First-principles data

DD-PBE0 gives a Hg substitutional on Ag in ordered Cs1.5K0.5AgSb (Pm, #6) (substituted fraction x = 1/8) (remark: doubtful) a calculated maximum gap around the Fermi energy of 0.703 eV and a net spin magnetisation per cell of 1 μB.
HSE predicts that As substituting for Se in CdZn2SeTe2 (C222) (1 in 4) has a calculated maximum gap around the Fermi energy of 0.588 eV and a calculated HOMO-LUMO energy gap ΔEHL of 0.000 eV.
rev-vdW-DF2 gives an Y substitutional on La in La3Cu3Sb4 (I-43d, #220) (substituted fraction x = 1/12) a calculated maximum gap around the Fermi energy of 0.237 eV and a calculated HOMO-LUMO energy gap ΔEHL of 0.237 eV.
RS-DDH predicts that half-Heusler TiPtGe (F-43m) has a calculated maximum gap around the Fermi energy of 1.260 eV and a calculated HOMO-LUMO energy gap ΔEHL of 1.260 eV.
HSE predicts that the neutral Sb vacancy in KInSbH (R3m, #160) (periodic cell with 52 atoms) has a calculated maximum gap around the Fermi energy of 0.853 eV and a maximum local spin moment of 0.077 μB.
HSE gives a F substitutional on O (site 1 of 2) in BaO2 (Cmce, #64) (substituted fraction x = 1/16) a calculated maximum gap around the Fermi energy of 3.217 eV, a calculated HOMO-LUMO energy gap ΔEHL of 1.166 eV, a net spin magnetisation per cell of 1 μB and a maximum local spin moment of 0.428 μB.
MS1 predicts that the neutral Cd vacancy in ordered Pb2CdS1.5Se1.5 (C2/m, #12) (periodic cell with 36 atoms) has a calculated maximum gap around the Fermi energy of 0.434 eV and a calculated HOMO-LUMO energy gap ΔEHL of 0.000 eV.
GGA-PBEsol gives neutral interstitial Li in Ba2Lu2O5 (Ima2, #46) (periodic cell with 36 atoms) a calculated maximum gap around the Fermi energy of 1.802 eV and a calculated HOMO-LUMO energy gap ΔEHL of 0.000 eV.
HSE gives a Se substitutional on Sb (site 5 of 5) in Ga5AlPSb5 (P1, #1) (substituted fraction x = 1/10) a calculated maximum gap around the Fermi energy of 0.406 eV and a calculated HOMO-LUMO energy gap ΔEHL of 0.000 eV.
rev-vdW-DF2 predicts that Sn2BiSb3Te8 (R3m, #160) has a calculated maximum gap around the Fermi energy of 0.290 eV and a calculated HOMO-LUMO energy gap ΔEHL of 0.290 eV.
HSE06+D3(BJ) predicts that a Te substitutional on Br in PtBr2I2 (C2/m, #12) (substituted fraction x = 1/10) has a calculated maximum gap around the Fermi energy of 0.373 eV, a calculated HOMO-LUMO energy gap ΔEHL of 0.373 eV, a net spin magnetisation per cell of 1 μB and a maximum local spin moment of 0.484 μB.
HSE predicts that a Rh substitutional on Nb in palmierite-type Ba3Nb2O8 (substituted fraction x = 1/4) (remark: doubtful) has a calculated maximum gap around the Fermi energy of 2.599 eV.
DSH gives SnTeS4 (Pmn21, #31) a calculated maximum gap around the Fermi energy of 1.287 eV and a calculated HOMO-LUMO energy gap ΔEHL of 1.287 eV.
HSE predicts that S substituting for Se in CsCuZnSe2 (Cmme) (6.25% S) has a calculated maximum gap around the Fermi energy of 3.038 eV and a calculated HOMO-LUMO energy gap ΔEHL of 3.038 eV.
Experiment gives undoped CaMoO4 (tetragonal scheelite, I41/a) a band gap of 3.79 eV (powder, UV-vis diffuse reflectance). r2SCANh predicts that Te substituting for Ca in scheelite-type CaMoO4 (I41/a) (1 in 8) has a calculated maximum gap around the Fermi energy of 1.973 eV, a calculated HOMO-LUMO energy gap ΔEHL of 1.318 eV, a net spin magnetisation per cell of 2 μB and a maximum local spin moment of 0.507 μB.
HSE gives the neutral Cd vacancy (site 4 of 4) in ordered Cd0.5Hg0.125Zn0.375Se (P3m1, #156) (periodic cell with 48 atoms) (remark: doubtful: a missing or small moment may come from starting with too little spin, or none) a calculated maximum gap around the Fermi energy of 0.934 eV, a net spin magnetisation per cell of 0.000 μB and a maximum local spin moment of 0.000 μB.
Hartree-Fock predicts that a Pb substitutional on Al in 2H-CuAlO2 (P63/mmc, #194) (with 12.5% lead) (remark: doubtful) has a calculated maximum gap around the Fermi energy of 3.333 eV and a calculated HOMO-LUMO energy gap ΔEHL of 0.000 eV.
HISS predicts that the neutral O vacancy (site 3 of 4) in Na4TiO4 (P-1, #2) (periodic cell with 36 atoms) has a calculated maximum gap around the Fermi energy of 3.551 eV and a calculated HOMO-LUMO energy gap ΔEHL of 2.392 eV.
PBE0 gives Bi5SbTe9 (P3m1, #156) a calculated maximum gap around the Fermi energy of 1.347 eV and a calculated HOMO-LUMO energy gap ΔEHL of 1.347 eV.
SOGGA predicts that a neutral Cu-on-Se antisite in Sr2Cu2SSeF2 (P4mm) (32-atom cell) (remark: doubtful) has a calculated maximum gap around the Fermi energy of 0.925 eV.
evGW0@PBEsol gives neutral Si on the Ge site (site 3 of 3) in Ge3Si11 (Cm, #8) (periodic cell with 28 atoms) a calculated maximum gap around the Fermi energy of 0.896 eV and a calculated HOMO-LUMO energy gap ΔEHL of 0.896 eV.
HISS predicts that a Mn substitutional on Fe in Cs2RbFeF6 (Fm-3m, #225) (substituted fraction x = 1/4) (remark: doubtful) has a calculated maximum gap around the Fermi energy of 4.692 eV and a calculated HOMO-LUMO energy gap ΔEHL of 4.692 eV.
HSE gives Bi substituting for Se in Al2Se2Te (I41md) (1 in 16) a calculated maximum gap around the Fermi energy of 1.859 eV, a calculated HOMO-LUMO energy gap ΔEHL of 0.739 eV, a net spin magnetisation per cell of 1 μB and a maximum local spin moment of 0.234 μB.
When undoped LiCu3TiTe4 (P-43m) is measured, the band gap is 1.34 eV (powder, diffuse reflectance). HISS predicts that S substituting for Te in LiCu3TiTe4 (P-43m) (1 in 16) has a calculated maximum gap around the Fermi energy of 1.843 eV and a calculated HOMO-LUMO energy gap ΔEHL of 1.843 eV.
GGA-PBEsol predicts that NbZn15Se16 (I-43m) has a calculated maximum gap around the Fermi energy of 1.451 eV and a calculated HOMO-LUMO energy gap ΔEHL of 0.000 eV.
HSE gives Au substituting for Mg in NaMgIrH6 (F-43m) (1 in 4) a calculated maximum gap around the Fermi energy of 3.525 eV, a calculated HOMO-LUMO energy gap ΔEHL of 0.000 eV, a net spin magnetisation per cell of 1 μB and a maximum local spin moment of 0.248 μB.
r2SCAN+D3(BJ) gives HfSnPtSe6 (Cm, #8) a calculated maximum gap around the Fermi energy of 0.989 eV and a calculated HOMO-LUMO energy gap ΔEHL of 0.989 eV.
Experiment gives undoped TlBr (Pm-3m) a band gap of 2.68 eV. GW (G0W0@r2SCAN) gives Zn substituting for Tl in TlBr (P63/mmc) (1 in 18) a calculated maximum gap around the Fermi energy of 1.558 eV and a calculated HOMO-LUMO energy gap ΔEHL of 1.457 eV.
HSE06+D3(BJ) predicts that ordered W0.5Mo0.5S1.5Se0.5 (Imm2, #44) has a calculated maximum gap around the Fermi energy of 1.035 eV and a calculated HOMO-LUMO energy gap ΔEHL of 1.035 eV.
r2SCAN+rVV10 predicts that neutral Ti on the Zr site in Zr2TiNi4Sb4 (I-42m, #121) (periodic cell with 33 atoms) has a calculated maximum gap around the Fermi energy of 0.648 eV and a calculated HOMO-LUMO energy gap ΔEHL of 0.648 eV.
r²SCAN gives a Mn substitutional on Cu in ordered CuAlS1.5Se0.5 (C2, #5) (substituted fraction x = 1/8) (remark: doubtful: the moment doesn't fit the electron count, so bands are partly filled on this k-mesh) a calculated maximum gap around the Fermi energy of 1.790 eV and a calculated HOMO-LUMO energy gap ΔEHL of 0.000 eV.
r2SCANh gives a Se substitutional on Al in monoclinic AlNbO4 (substituted fraction x = 1/6) (remark: doubtful: the cell isn't fully relaxed) a calculated maximum gap around the Fermi energy of 2.129 eV, a calculated HOMO-LUMO energy gap ΔEHL of 2.129 eV, a net spin magnetisation per cell of 1 μB and a maximum local spin moment of 0.221 μB.